Simulation summary

| crystal | space group | functional | remark | result | experiment |
|---|---|---|---|---|---|
| MoBeSi | P4/nmm | DFT-PBE | - | formation energy -0.15 eV per atom | - |
| SnPbCs₂I₆ | Fm-3m | r2SCAN+rVV10, from the elastic constants | - | longitudinal sound speed of a polycrystal 2.57 km/s; shear sound speed of a polycrystal 1.40 km/s; Debye temperature from the elastic constants 121 K | - |
| CrRuCl6 | P2/c | r2SCAN+U | - | volume 23.8 Å³ per atom | - |
| KNaSe | P4/nmm | r2SCAN+rVV10 | - | density 2.76 g/cm³; cohesive energy 2.89 eV/atom | - |
| AlBi₂O₄Br | P4/nbm | r2SCAN+rVV10 | - | density 7.68 g/cm³; cohesive energy 4.59 eV/atom | - |
| monoclinic GeAs | C2/m | r2SCAN+D4 | - | formation energy -0.06 eV per atom | - |
| gadolinium disulfide (GdS₂) | P2₁/c | DFT-r2SCAN | - | formation energy -1.98 eV per atom | - |
| Be₂PO₄F | Cc | DFT-r2SCAN | - | density 2.71 g/cm³; cohesive energy 5.73 eV/atom | - |
| CdCs₂GeI₆ | Amm2 | DFT-HSE06 | - | theoretical band gap 0.75 eV | - |
| MoLiF₄ | Cmmm | DFT-r2SCAN | - | largest atomic moment 1.68 μB; magnetisation 0.49 T | - |
| SrGa2Te4 | I422 | DFT-r2SCAN | - | density 5.20 g/cm³; energy above competing phases 12 meV/atom | - |
| molybdenum pentachloride (MoCl₅) | P-1 | r2SCAN+U+rVV10 | - | theoretical least direct gap 0.81 eV | - |
| Fe₂NaP₂ | I4/mmm | DFT-r2SCAN | - | largest atomic moment 1.80 μB; magnetisation 0.00 T; size of the spin polarisation at Fermi level 0.0 %; lead of parallel spins over the best other order -24 meV per magnetic atom | - |
| Ta₃Ti₂SiC₄ | P6₃/mmc | DFT-PBE | - | formation energy -0.71 eV per atom | - |
| PtMnO₄ | I4₁md | a study of an altermagnet's splitting in HSE06 (with r2SCAN's k-mesh correction) | from a coarse k-mesh | mean altermagnetic splitting in HSE06 0.078 eV | - |
| PaAcO₄ | Fd-3m | DFT-r2SCAN | - | volume 14.9 Å³ per atom | - |
| CH₃PCl₃ | P1 | r2SCAN+D4 | - | strongest Raman line above 50 cm⁻¹ 330 cm⁻¹; scattering efficiency of the strongest Raman line above 50 cm⁻¹ 200.0 10⁻⁹ per cm and steradian; scattering efficiency of all the Raman lines above 50 cm⁻¹, longitudinal ones aside 1361.9 10⁻⁹ per cm and steradian; share of the strongest Raman line in the area of all above 50 cm⁻¹, longitudinal ones aside 15 %; highest vibration at Γ, without the longitudinal shift 3140 cm⁻¹ | - |
| CoFe₅Ge₆ | P2/m | DFT-r2SCAN | - | formation energy 0.01 eV per atom | - |
| AuAlO3 | C2/m | DFT-HSE06 | - | theoretical least direct gap 2.98 eV | - |
| TlFr₄IBr₄ | Cmcm | r2SCAN+rVV10 | - | volume 40.5 Å³ per atom | - |
| La3Mn2Al3O12 | R3 | DFT-r2SCAN | the magnetic order is undecided | magnetic moment 0.10 μB per atom | - |
| ReAuO₄ | Cmcm | DFT-PBE | - | density 5.35 g/cm³; energy above competing phases 28 meV/atom; cohesive energy 5.06 eV/atom | - |
| TlSbP2Se6 | R3 | DFT-HSE06 | - | theoretical least direct gap 1.52 eV | TlSbP2Se6 (P21): band gap 1.68 eV (powder, diffuse reflectance) |
| MnRaAs₂ | Pmm2 | DFT-r2SCAN | - | density 6.55 g/cm³; energy above competing phases 65 meV/atom; cohesive energy 3.47 eV/atom; states at Fermi level 0.11 per eV per atom | - |